DFT results

tetragonal MgMnVF₆ (P4₂nm), temperature: 300 by r2SCAN+U (remark: without scattering by spins) → lattice thermal conductivity along the most conductive direction at room temperature (BTE, r2SCAN+U) 8.76 W m⁻¹ K⁻¹, r2SCAN+U BTE mean phonon thermal conductivity at room temperature neglecting phonon-isotope scattering 7.81 W m⁻¹ K⁻¹, r2SCAN+U phonon thermal conductivity in the a direction at room temperature from Boltzmann transport theory 7.27 W m⁻¹ K⁻¹, b-axis lattice thermal conductivity κl at room temperature from Boltzmann transport theory at the r²SCAN+U level 7.27 W m⁻¹ K⁻¹, c-axis lattice thermal conductivity at room temperature from the Boltzmann transport equation with r2SCAN+U 8.76 W m⁻¹ K⁻¹
orthorhombic TlTiVO₅ (Pna2₁), temperature: 300 by r2SCAN+U → lattice thermal conductivity along the most conductive direction at room temperature (BTE, r2SCAN+U) 0.90 W m⁻¹ K⁻¹, r2SCAN+U BTE mean phonon thermal conductivity at room temperature neglecting phonon-isotope scattering 0.83 W m⁻¹ K⁻¹, four-phonon contribution to the total scattering rate of heat-carrying phonons at room temperature (BTE, r2SCAN+U) 15.6 %, phonon mean free path at 50% cumulative lattice thermal conductivity at room temperature (BTE, r2SCAN+U) 0.8 nm, r2SCAN+U phonon thermal conductivity in the a direction at room temperature from Boltzmann transport theory 0.75 W m⁻¹ K⁻¹, b-axis lattice thermal conductivity κl at room temperature from Boltzmann transport theory at the r²SCAN+U level 0.81 W m⁻¹ K⁻¹
rhombohedral NiGe(BO₃)₂ (R3̄), temperature: 300 by r2SCAN+U (remark: without scattering by spins) → lattice thermal conductivity along the most conductive direction at room temperature (BTE, r2SCAN+U) 23.59 W m⁻¹ K⁻¹, r2SCAN+U BTE mean phonon thermal conductivity at room temperature neglecting phonon-isotope scattering 22.21 W m⁻¹ K⁻¹, r2SCAN+U phonon thermal conductivity in the a direction at room temperature from Boltzmann transport theory 23.59 W m⁻¹ K⁻¹, b-axis lattice thermal conductivity κl at room temperature from Boltzmann transport theory at the r²SCAN+U level 23.59 W m⁻¹ K⁻¹, c-axis lattice thermal conductivity at room temperature from the Boltzmann transport equation with r2SCAN+U 17.15 W m⁻¹ K⁻¹
cubic Mn₃NF₃ (Pm3̄m), temperature: 300 by r2SCAN+U (remark: without scattering by spins) → lattice thermal conductivity along the most conductive direction at room temperature (BTE, r2SCAN+U) 6.10 W m⁻¹ K⁻¹, r2SCAN+U BTE mean phonon thermal conductivity at room temperature neglecting phonon-isotope scattering 6.10 W m⁻¹ K⁻¹, r2SCAN+U phonon thermal conductivity in the a direction at room temperature from Boltzmann transport theory 6.10 W m⁻¹ K⁻¹, b-axis lattice thermal conductivity κl at room temperature from Boltzmann transport theory at the r²SCAN+U level 6.10 W m⁻¹ K⁻¹, c-axis lattice thermal conductivity at room temperature from the Boltzmann transport equation with r2SCAN+U 6.10 W m⁻¹ K⁻¹
monoclinic Mo₂Si₂O₇ (C2/m), temperature: 300 by r2SCAN+U (remark: without scattering by spins) → lattice thermal conductivity along the most conductive direction at room temperature (BTE, r2SCAN+U) 16.98 W m⁻¹ K⁻¹, r2SCAN+U BTE mean phonon thermal conductivity at room temperature neglecting phonon-isotope scattering 15.12 W m⁻¹ K⁻¹, r2SCAN+U phonon thermal conductivity in the a direction at room temperature from Boltzmann transport theory 16.86 W m⁻¹ K⁻¹, b-axis lattice thermal conductivity κl at room temperature from Boltzmann transport theory at the r²SCAN+U level 13.16 W m⁻¹ K⁻¹, c-axis lattice thermal conductivity at room temperature from the Boltzmann transport equation with r2SCAN+U 14.75 W m⁻¹ K⁻¹
orthorhombic rhodium vanadate (Cmcm), temperature: 300, grain: 50 by r2SCAN+U → lattice thermal conductivity along the most conductive direction at room temperature (BTE, r2SCAN+U) 43.19 W m⁻¹ K⁻¹, r2SCAN+U BTE mean phonon thermal conductivity at room temperature neglecting phonon-isotope scattering 34.17 W m⁻¹ K⁻¹, four-phonon contribution to the total scattering rate of heat-carrying phonons at room temperature (BTE, r2SCAN+U) 3.5 %, phonon mean free path at 50% cumulative lattice thermal conductivity at room temperature (BTE, r2SCAN+U) 137.7 nm, r2SCAN+U phonon thermal conductivity in the a direction at room temperature from Boltzmann transport theory 30.11 W m⁻¹ K⁻¹, b-axis lattice thermal conductivity κl at room temperature from Boltzmann transport theory at the r²SCAN+U level 29.12 W m⁻¹ K⁻¹
PtTiO4 (I41md), temperature: 300 by r2SCAN+U → lattice thermal conductivity along the most conductive direction at room temperature (BTE, r2SCAN+U) 21.17 W m⁻¹ K⁻¹, r2SCAN+U BTE mean phonon thermal conductivity at room temperature neglecting phonon-isotope scattering 18.32 W m⁻¹ K⁻¹, four-phonon contribution to the total scattering rate of heat-carrying phonons at room temperature (BTE, r2SCAN+U) 4.7 %, phonon mean free path at 50% cumulative lattice thermal conductivity at room temperature (BTE, r2SCAN+U) 73.5 nm, r2SCAN+U phonon thermal conductivity in the a direction at room temperature from Boltzmann transport theory 16.76 W m⁻¹ K⁻¹, b-axis lattice thermal conductivity κl at room temperature from Boltzmann transport theory at the r²SCAN+U level 16.76 W m⁻¹ K⁻¹
tetragonal vanadium pentoxide (P4/n), temperature: 300 by r2SCAN+U+rVV10 → lattice thermal conductivity along the most conductive direction at room temperature (BTE, r2SCAN+U) 6.23 W m⁻¹ K⁻¹, r2SCAN+U BTE mean phonon thermal conductivity at room temperature neglecting phonon-isotope scattering 4.91 W m⁻¹ K⁻¹, four-phonon contribution to the total scattering rate of heat-carrying phonons at room temperature (BTE, r2SCAN+U) 10.1 %, phonon mean free path at 50% cumulative lattice thermal conductivity at room temperature (BTE, r2SCAN+U) 18.5 nm, r2SCAN+U phonon thermal conductivity in the a direction at room temperature from Boltzmann transport theory 6.23 W m⁻¹ K⁻¹, b-axis lattice thermal conductivity κl at room temperature from Boltzmann transport theory at the r²SCAN+U level 6.23 W m⁻¹ K⁻¹; vs expt.: V2O5 (Pmmn): thermal conductivity = 4.4 W/(m K) (298 K)
rhombohedral Cs₅Tl₃Ni₈Cr₁₂O₄₈ (R3), temperature: 300 by r2SCAN+U (remark: without scattering by spins) → lattice thermal conductivity along the most conductive direction at room temperature (BTE, r2SCAN+U) 0.68 W m⁻¹ K⁻¹, r2SCAN+U BTE mean phonon thermal conductivity at room temperature neglecting phonon-isotope scattering 0.68 W m⁻¹ K⁻¹, r2SCAN+U phonon thermal conductivity in the a direction at room temperature from Boltzmann transport theory 0.68 W m⁻¹ K⁻¹, b-axis lattice thermal conductivity κl at room temperature from Boltzmann transport theory at the r²SCAN+U level 0.68 W m⁻¹ K⁻¹, c-axis lattice thermal conductivity at room temperature from the Boltzmann transport equation with r2SCAN+U 0.66 W m⁻¹ K⁻¹
tetragonal Ba₂FeWO₆ (I4/mmm), temperature: 300 by r2SCAN+U (remark: without scattering by spins) → lattice thermal conductivity along the most conductive direction at room temperature (BTE, r2SCAN+U) 5.27 W m⁻¹ K⁻¹, r2SCAN+U BTE mean phonon thermal conductivity at room temperature neglecting phonon-isotope scattering 4.75 W m⁻¹ K⁻¹, r2SCAN+U phonon thermal conductivity in the a direction at room temperature from Boltzmann transport theory 4.46 W m⁻¹ K⁻¹, b-axis lattice thermal conductivity κl at room temperature from Boltzmann transport theory at the r²SCAN+U level 4.46 W m⁻¹ K⁻¹, c-axis lattice thermal conductivity at room temperature from the Boltzmann transport equation with r2SCAN+U 5.27 W m⁻¹ K⁻¹
delafossite CuInO2 (R-3m), temperature: 300 by r2SCAN+U → lattice thermal conductivity along the most conductive direction at room temperature (BTE, r2SCAN+U) 38.21 W m⁻¹ K⁻¹, r2SCAN+U BTE mean phonon thermal conductivity at room temperature neglecting phonon-isotope scattering 31.34 W m⁻¹ K⁻¹, four-phonon contribution to the total scattering rate of heat-carrying phonons at room temperature (BTE, r2SCAN+U) 11.5 %, phonon mean free path at 50% cumulative lattice thermal conductivity at room temperature (BTE, r2SCAN+U) 171.9 nm, r2SCAN+U phonon thermal conductivity in the a direction at room temperature from Boltzmann transport theory 26.80 W m⁻¹ K⁻¹, b-axis lattice thermal conductivity κl at room temperature from Boltzmann transport theory at the r²SCAN+U level 26.80 W m⁻¹ K⁻¹
cubic V₂SiO₄ (Fd3̄m), temperature: 300 by r2SCAN+U (remark: without scattering by spins) → lattice thermal conductivity along the most conductive direction at room temperature (BTE, r2SCAN+U) 35.87 W m⁻¹ K⁻¹, r2SCAN+U BTE mean phonon thermal conductivity at room temperature neglecting phonon-isotope scattering 35.94 W m⁻¹ K⁻¹, r2SCAN+U phonon thermal conductivity in the a direction at room temperature from Boltzmann transport theory 35.87 W m⁻¹ K⁻¹, b-axis lattice thermal conductivity κl at room temperature from Boltzmann transport theory at the r²SCAN+U level 35.87 W m⁻¹ K⁻¹, c-axis lattice thermal conductivity at room temperature from the Boltzmann transport equation with r2SCAN+U 35.87 W m⁻¹ K⁻¹
tetragonal MoO₂F (I4/m), temperature: 300 by r2SCAN+U (remark: without scattering by spins) → lattice thermal conductivity along the most conductive direction at room temperature (BTE, r2SCAN+U) 5.86 W m⁻¹ K⁻¹, r2SCAN+U BTE mean phonon thermal conductivity at room temperature neglecting phonon-isotope scattering 3.73 W m⁻¹ K⁻¹, r2SCAN+U phonon thermal conductivity in the a direction at room temperature from Boltzmann transport theory 2.62 W m⁻¹ K⁻¹, b-axis lattice thermal conductivity κl at room temperature from Boltzmann transport theory at the r²SCAN+U level 2.62 W m⁻¹ K⁻¹, c-axis lattice thermal conductivity at room temperature from the Boltzmann transport equation with r2SCAN+U 5.86 W m⁻¹ K⁻¹
rhombohedral NiHfO₃ (R3c), temperature: 300 by r2SCAN+U (remark: without scattering by spins) → lattice thermal conductivity along the most conductive direction at room temperature (BTE, r2SCAN+U) 15.62 W m⁻¹ K⁻¹, r2SCAN+U BTE mean phonon thermal conductivity at room temperature neglecting phonon-isotope scattering 13.71 W m⁻¹ K⁻¹, r2SCAN+U phonon thermal conductivity in the a direction at room temperature from Boltzmann transport theory 12.60 W m⁻¹ K⁻¹, b-axis lattice thermal conductivity κl at room temperature from Boltzmann transport theory at the r²SCAN+U level 12.60 W m⁻¹ K⁻¹, c-axis lattice thermal conductivity at room temperature from the Boltzmann transport equation with r2SCAN+U 15.62 W m⁻¹ K⁻¹
monoclinic Nd₃Ni₂Sb₃O₁₄ (C2), temperature: 300 by r2SCAN+U (remark: without scattering by spins) → lattice thermal conductivity along the most conductive direction at room temperature (BTE, r2SCAN+U) 5.54 W m⁻¹ K⁻¹, r2SCAN+U BTE mean phonon thermal conductivity at room temperature neglecting phonon-isotope scattering 5.03 W m⁻¹ K⁻¹, r2SCAN+U phonon thermal conductivity in the a direction at room temperature from Boltzmann transport theory 4.68 W m⁻¹ K⁻¹, b-axis lattice thermal conductivity κl at room temperature from Boltzmann transport theory at the r²SCAN+U level 4.99 W m⁻¹ K⁻¹, c-axis lattice thermal conductivity at room temperature from the Boltzmann transport equation with r2SCAN+U 5.50 W m⁻¹ K⁻¹
monoclinic cupric oxide (C2/c), temperature: 300 by r2SCAN+U (remark: without scattering by spins) → lattice thermal conductivity along the most conductive direction at room temperature (BTE, r2SCAN+U) 68.81 W m⁻¹ K⁻¹, r2SCAN+U BTE mean phonon thermal conductivity at room temperature neglecting phonon-isotope scattering 55.79 W m⁻¹ K⁻¹, r2SCAN+U phonon thermal conductivity in the a direction at room temperature from Boltzmann transport theory 67.53 W m⁻¹ K⁻¹, b-axis lattice thermal conductivity κl at room temperature from Boltzmann transport theory at the r²SCAN+U level 57.92 W m⁻¹ K⁻¹, c-axis lattice thermal conductivity at room temperature from the Boltzmann transport equation with r2SCAN+U 36.87 W m⁻¹ K⁻¹; vs expt.: thermal conductivity = 13.5 W/(m K) (298 K), thermal conductivity = 17.7 W/(m K) (ceramic, 310.9 K)
cubic MgNi₃O₄ (Pm3̄m), temperature: 300, grain: 20 by r2SCAN+U (remark: without scattering by spins) → lattice thermal conductivity along the most conductive direction at room temperature (BTE, r2SCAN+U) 45.97 W m⁻¹ K⁻¹, r2SCAN+U BTE mean phonon thermal conductivity at room temperature neglecting phonon-isotope scattering 47.41 W m⁻¹ K⁻¹, r2SCAN+U phonon thermal conductivity in the a direction at room temperature from Boltzmann transport theory 45.97 W m⁻¹ K⁻¹, b-axis lattice thermal conductivity κl at room temperature from Boltzmann transport theory at the r²SCAN+U level 45.97 W m⁻¹ K⁻¹, c-axis lattice thermal conductivity at room temperature from the Boltzmann transport equation with r2SCAN+U 45.97 W m⁻¹ K⁻¹
cubic CdMn₇In₁₆O₃₂ (P4̄3m), temperature: 300, grain: 50 by r2SCAN+U (remark: without scattering by spins) → lattice thermal conductivity along the most conductive direction at room temperature (BTE, r2SCAN+U) 15.64 W m⁻¹ K⁻¹, r2SCAN+U BTE mean phonon thermal conductivity at room temperature neglecting phonon-isotope scattering 15.68 W m⁻¹ K⁻¹, r2SCAN+U phonon thermal conductivity in the a direction at room temperature from Boltzmann transport theory 15.64 W m⁻¹ K⁻¹, b-axis lattice thermal conductivity κl at room temperature from Boltzmann transport theory at the r²SCAN+U level 15.64 W m⁻¹ K⁻¹, c-axis lattice thermal conductivity at room temperature from the Boltzmann transport equation with r2SCAN+U 15.64 W m⁻¹ K⁻¹
tetragonal MnGe₂O₆ (P4₂/mnm), temperature: 300 by r2SCAN+U (remark: without scattering by spins) → lattice thermal conductivity along the most conductive direction at room temperature (BTE, r2SCAN+U) 46.39 W m⁻¹ K⁻¹, r2SCAN+U BTE mean phonon thermal conductivity at room temperature neglecting phonon-isotope scattering 39.12 W m⁻¹ K⁻¹, r2SCAN+U phonon thermal conductivity in the a direction at room temperature from Boltzmann transport theory 33.03 W m⁻¹ K⁻¹, b-axis lattice thermal conductivity κl at room temperature from Boltzmann transport theory at the r²SCAN+U level 33.03 W m⁻¹ K⁻¹, c-axis lattice thermal conductivity at room temperature from the Boltzmann transport equation with r2SCAN+U 46.39 W m⁻¹ K⁻¹
CuSiBO4 (I-4), temperature: 300 by r2SCAN+U → lattice thermal conductivity along the most conductive direction at room temperature (BTE, r2SCAN+U) 8.56 W m⁻¹ K⁻¹, r2SCAN+U BTE mean phonon thermal conductivity at room temperature neglecting phonon-isotope scattering 8.59 W m⁻¹ K⁻¹, four-phonon contribution to the total scattering rate of heat-carrying phonons at room temperature (BTE, r2SCAN+U) 9.1 %, phonon mean free path at 50% cumulative lattice thermal conductivity at room temperature (BTE, r2SCAN+U) 41.9 nm, r2SCAN+U phonon thermal conductivity in the a direction at room temperature from Boltzmann transport theory 8.56 W m⁻¹ K⁻¹, b-axis lattice thermal conductivity κl at room temperature from Boltzmann transport theory at the r²SCAN+U level 8.56 W m⁻¹ K⁻¹
rhombohedral Ni₅O₈ (R3̄m), temperature: 300 by r2SCAN+U (remark: without scattering by spins) → lattice thermal conductivity along the most conductive direction at room temperature (BTE, r2SCAN+U) 39.04 W m⁻¹ K⁻¹, r2SCAN+U BTE mean phonon thermal conductivity at room temperature neglecting phonon-isotope scattering 31.36 W m⁻¹ K⁻¹, r2SCAN+U phonon thermal conductivity in the a direction at room temperature from Boltzmann transport theory 39.04 W m⁻¹ K⁻¹, b-axis lattice thermal conductivity κl at room temperature from Boltzmann transport theory at the r²SCAN+U level 39.04 W m⁻¹ K⁻¹, c-axis lattice thermal conductivity at room temperature from the Boltzmann transport equation with r2SCAN+U 12.63 W m⁻¹ K⁻¹
Mg3MnO4 (R-3m), temperature: 300 by r2SCAN+U (remark: without scattering by spins) → lattice thermal conductivity along the most conductive direction at room temperature (BTE, r2SCAN+U) 18.58 W m⁻¹ K⁻¹, r2SCAN+U BTE mean phonon thermal conductivity at room temperature neglecting phonon-isotope scattering 17.09 W m⁻¹ K⁻¹, r2SCAN+U phonon thermal conductivity in the a direction at room temperature from Boltzmann transport theory 18.58 W m⁻¹ K⁻¹, b-axis lattice thermal conductivity κl at room temperature from Boltzmann transport theory at the r²SCAN+U level 18.58 W m⁻¹ K⁻¹, c-axis lattice thermal conductivity at room temperature from the Boltzmann transport equation with r2SCAN+U 12.01 W m⁻¹ K⁻¹
monoclinic strontium tungstate (P2₁/c), temperature: 300 by r2SCAN+U → lattice thermal conductivity along the most conductive direction at room temperature (BTE, r2SCAN+U) 1.33 W m⁻¹ K⁻¹, r2SCAN+U BTE mean phonon thermal conductivity at room temperature neglecting phonon-isotope scattering 1.16 W m⁻¹ K⁻¹, four-phonon contribution to the total scattering rate of heat-carrying phonons at room temperature (BTE, r2SCAN+U) 14.7 %, phonon mean free path at 50% cumulative lattice thermal conductivity at room temperature (BTE, r2SCAN+U) 6.7 nm, r2SCAN+U phonon thermal conductivity in the a direction at room temperature from Boltzmann transport theory 0.90 W m⁻¹ K⁻¹, b-axis lattice thermal conductivity κl at room temperature from Boltzmann transport theory at the r²SCAN+U level 1.26 W m⁻¹ K⁻¹; vs expt.: SrWO4 (I41/a): thermal conductivity = 3.133 W/(m K) (in the basal plane, 303.15 K, laser flash diffusivity with DSC specific heat)
orthorhombic Hf₂V₂O₉ (Cmce), temperature: 300 by r2SCAN+U → lattice thermal conductivity along the most conductive direction at room temperature (BTE, r2SCAN+U) 3.73 W m⁻¹ K⁻¹, r2SCAN+U BTE mean phonon thermal conductivity at room temperature neglecting phonon-isotope scattering 3.24 W m⁻¹ K⁻¹, four-phonon contribution to the total scattering rate of heat-carrying phonons at room temperature (BTE, r2SCAN+U) 14.8 %, phonon mean free path at 50% cumulative lattice thermal conductivity at room temperature (BTE, r2SCAN+U) 17.5 nm, r2SCAN+U phonon thermal conductivity in the a direction at room temperature from Boltzmann transport theory 3.73 W m⁻¹ K⁻¹, b-axis lattice thermal conductivity κl at room temperature from Boltzmann transport theory at the r²SCAN+U level 3.20 W m⁻¹ K⁻¹
rhombohedral CrV(BO₃)₂ (R3̄), temperature: 300 by r2SCAN+U (remark: without scattering by spins) → lattice thermal conductivity along the most conductive direction at room temperature (BTE, r2SCAN+U) 41.58 W m⁻¹ K⁻¹, r2SCAN+U BTE mean phonon thermal conductivity at room temperature neglecting phonon-isotope scattering 40.18 W m⁻¹ K⁻¹, r2SCAN+U phonon thermal conductivity in the a direction at room temperature from Boltzmann transport theory 41.58 W m⁻¹ K⁻¹, b-axis lattice thermal conductivity κl at room temperature from Boltzmann transport theory at the r²SCAN+U level 41.58 W m⁻¹ K⁻¹, c-axis lattice thermal conductivity at room temperature from the Boltzmann transport equation with r2SCAN+U 35.69 W m⁻¹ K⁻¹
cubic nickel dioxide (Fd3̄m), temperature: 300 by r2SCAN+U → lattice thermal conductivity along the most conductive direction at room temperature (BTE, r2SCAN+U) 95.99 W m⁻¹ K⁻¹, r2SCAN+U BTE mean phonon thermal conductivity at room temperature neglecting phonon-isotope scattering 106.63 W m⁻¹ K⁻¹, four-phonon contribution to the total scattering rate of heat-carrying phonons at room temperature (BTE, r2SCAN+U) 2.0 %, phonon mean free path at 50% cumulative lattice thermal conductivity at room temperature (BTE, r2SCAN+U) 198.7 nm, r2SCAN+U phonon thermal conductivity in the a direction at room temperature from Boltzmann transport theory 95.99 W m⁻¹ K⁻¹, b-axis lattice thermal conductivity κl at room temperature from Boltzmann transport theory at the r²SCAN+U level 95.99 W m⁻¹ K⁻¹
tetragonal WBO₄ (I4₁/amd), temperature: 300 by r2SCAN+U (remark: without scattering by spins) → lattice thermal conductivity along the most conductive direction at room temperature (BTE, r2SCAN+U) 57.95 W m⁻¹ K⁻¹, r2SCAN+U BTE mean phonon thermal conductivity at room temperature neglecting phonon-isotope scattering 46.27 W m⁻¹ K⁻¹, r2SCAN+U phonon thermal conductivity in the a direction at room temperature from Boltzmann transport theory 39.42 W m⁻¹ K⁻¹, b-axis lattice thermal conductivity κl at room temperature from Boltzmann transport theory at the r²SCAN+U level 39.42 W m⁻¹ K⁻¹, c-axis lattice thermal conductivity at room temperature from the Boltzmann transport equation with r2SCAN+U 57.95 W m⁻¹ K⁻¹
orthorhombic nickel aluminate (Imma), temperature: 300 by r2SCAN+U+rVV10 (remark: without scattering by spins) → lattice thermal conductivity along the most conductive direction at room temperature (BTE, r2SCAN+U) 40.86 W m⁻¹ K⁻¹, r2SCAN+U BTE mean phonon thermal conductivity at room temperature neglecting phonon-isotope scattering 41.43 W m⁻¹ K⁻¹, r2SCAN+U phonon thermal conductivity in the a direction at room temperature from Boltzmann transport theory 40.85 W m⁻¹ K⁻¹, b-axis lattice thermal conductivity κl at room temperature from Boltzmann transport theory at the r²SCAN+U level 40.86 W m⁻¹ K⁻¹, c-axis lattice thermal conductivity at room temperature from the Boltzmann transport equation with r2SCAN+U 39.45 W m⁻¹ K⁻¹
nickel orthosilicate spinel, temperature: 300 by r2SCAN+U (remark: without scattering by spins) → lattice thermal conductivity along the most conductive direction at room temperature (BTE, r2SCAN+U) 29.13 W m⁻¹ K⁻¹, r2SCAN+U BTE mean phonon thermal conductivity at room temperature neglecting phonon-isotope scattering 29.90 W m⁻¹ K⁻¹, r2SCAN+U phonon thermal conductivity in the a direction at room temperature from Boltzmann transport theory 29.13 W m⁻¹ K⁻¹, b-axis lattice thermal conductivity κl at room temperature from Boltzmann transport theory at the r²SCAN+U level 29.13 W m⁻¹ K⁻¹, c-axis lattice thermal conductivity at room temperature from the Boltzmann transport equation with r2SCAN+U 29.13 W m⁻¹ K⁻¹
Lu2Cu6In3GaO12 (P-31m), temperature: 300, grain: 50 by r2SCAN+U → lattice thermal conductivity along the most conductive direction at room temperature (BTE, r2SCAN+U) 10.00 W m⁻¹ K⁻¹, r2SCAN+U BTE mean phonon thermal conductivity at room temperature neglecting phonon-isotope scattering 9.63 W m⁻¹ K⁻¹, four-phonon contribution to the total scattering rate of heat-carrying phonons at room temperature (BTE, r2SCAN+U) 15.2 %, phonon mean free path at 50% cumulative lattice thermal conductivity at room temperature (BTE, r2SCAN+U) 100.5 nm, r2SCAN+U phonon thermal conductivity in the a direction at room temperature from Boltzmann transport theory 10.00 W m⁻¹ K⁻¹, b-axis lattice thermal conductivity κl at room temperature from Boltzmann transport theory at the r²SCAN+U level 10.00 W m⁻¹ K⁻¹
monoclinic KTl₃Cu₄O₄ (Cm), temperature: 300 by r2SCAN+U → lattice thermal conductivity along the most conductive direction at room temperature (BTE, r2SCAN+U) 0.65 W m⁻¹ K⁻¹, r2SCAN+U BTE mean phonon thermal conductivity at room temperature neglecting phonon-isotope scattering 0.59 W m⁻¹ K⁻¹, four-phonon contribution to the total scattering rate of heat-carrying phonons at room temperature (BTE, r2SCAN+U) 21.3 %, phonon mean free path at 50% cumulative lattice thermal conductivity at room temperature (BTE, r2SCAN+U) 5.6 nm, r2SCAN+U phonon thermal conductivity in the a direction at room temperature from Boltzmann transport theory 0.61 W m⁻¹ K⁻¹, b-axis lattice thermal conductivity κl at room temperature from Boltzmann transport theory at the r²SCAN+U level 0.65 W m⁻¹ K⁻¹
monoclinic Cr₂TiV₂O₁₀ (P2₁/c), temperature: 300 by r2SCAN+U (remark: without scattering by spins) → lattice thermal conductivity along the most conductive direction at room temperature (BTE, r2SCAN+U) 14.87 W m⁻¹ K⁻¹, r2SCAN+U BTE mean phonon thermal conductivity at room temperature neglecting phonon-isotope scattering 12.46 W m⁻¹ K⁻¹, r2SCAN+U phonon thermal conductivity in the a direction at room temperature from Boltzmann transport theory 14.87 W m⁻¹ K⁻¹, b-axis lattice thermal conductivity κl at room temperature from Boltzmann transport theory at the r²SCAN+U level 13.98 W m⁻¹ K⁻¹, c-axis lattice thermal conductivity at room temperature from the Boltzmann transport equation with r2SCAN+U 8.54 W m⁻¹ K⁻¹